Crystal & Space group & System & lab value & Theory & Remark & Result \\
\hline
NiPt2Ti3Ge3 & P3m1, trigonal & - & - & r2SCAN & - & volume per atom 17 A^3/atom \\
AlAu2AsSe4 & I-4, tetragonal & - & - & PET-OMat-S (machine-learned potential) & - & E_f -0.2 eV per atom \\
bcc Fe & Im-3m, cubic & uniaxial strain ε = -0.8% along [111] & unstrained Fe (Im-3m): band gap 0 eV (a metal, no gap) & PBEsol+DMFT & - & calculated band gap 0.0 eV \\
W5Ta4 & C2/m, monoclinic & - & - & PET-OMat-S (machine-learned potential) & without LO-TO splitting & highest Γ-point phonon frequency 190 cm⁻¹ \\
Bi2FeO6 & Pnnm, orthorhombic & - & - & r2SCAN & - & density of states within about 0.4 eV of the Fermi energy 0.267 states/eV per atom; near-E_F spin polarization 2.59 %; highest spin magnetic moment among all atomic sites 2.275 Bohr magnetons \\
Sc4CdCu2Zn & R-3m & +0.75% biaxial strain in the (0001) plane & - & r2SCAN+D3(BJ)-ATM & - & density of states within about 0.2 eV of the Fermi energy 0.711 states/eV per atom; energy difference ΔE with respect to the unstrained lattice 1.221 meV/atom; mean in-plane stress σ_∥ (positive = tensile) 1.389 GPa \\
MnSrCl4 & P2/m, monoclinic & - & - & LDA & - & net spin moment 0.8 μ_B/atom \\
Mo3VS7Se & P3m1, trigonal & constrained to the TaMo3S7Se lattice & - & SOGGA & - & calculated band gap 0.0 eV \\
Fe3V & I4/mmm, tetragonal & - & - & N12 & doubtful & density of states within about 0.2 eV of the Fermi energy 0.939 states/eV per atom; average electron speed at the Fermi level 3.318 10⁵ m/s; near-E_F spin polarization -40.56 %; highest spin magnetic moment among all atomic sites 2.061 Bohr magnetons \\
Ni5Co4Mo3 & P4/mmm, tetragonal & uniaxial strain ε = -1.5% along [110] & - & PBEsol & - & density of states within about 0.4 eV of the Fermi energy 1.269 states/eV per atom; energy difference ΔE with respect to the unstrained lattice 2.468 meV/atom; uniaxial stress (+ tensile, − compressive) -4.898 GPa \\
AlLiNiSc & F-43m, cubic & - & - & r2SCAN & - & elastic stiffness c44 62.08 GPa; Poisson's ratio from the Hill-averaged bulk and shear moduli 0.252; longitudinal acoustic velocity (polycrystalline average) 6.561 km/s; aggregate shear-wave velocity V_S 3.780 km/s; Debye temperature from elastic wave velocities 512.0 K \\
TaCo2Cu & Fm-3m & - & - & PBEsol & - & E_f -0.1 eV per atom \\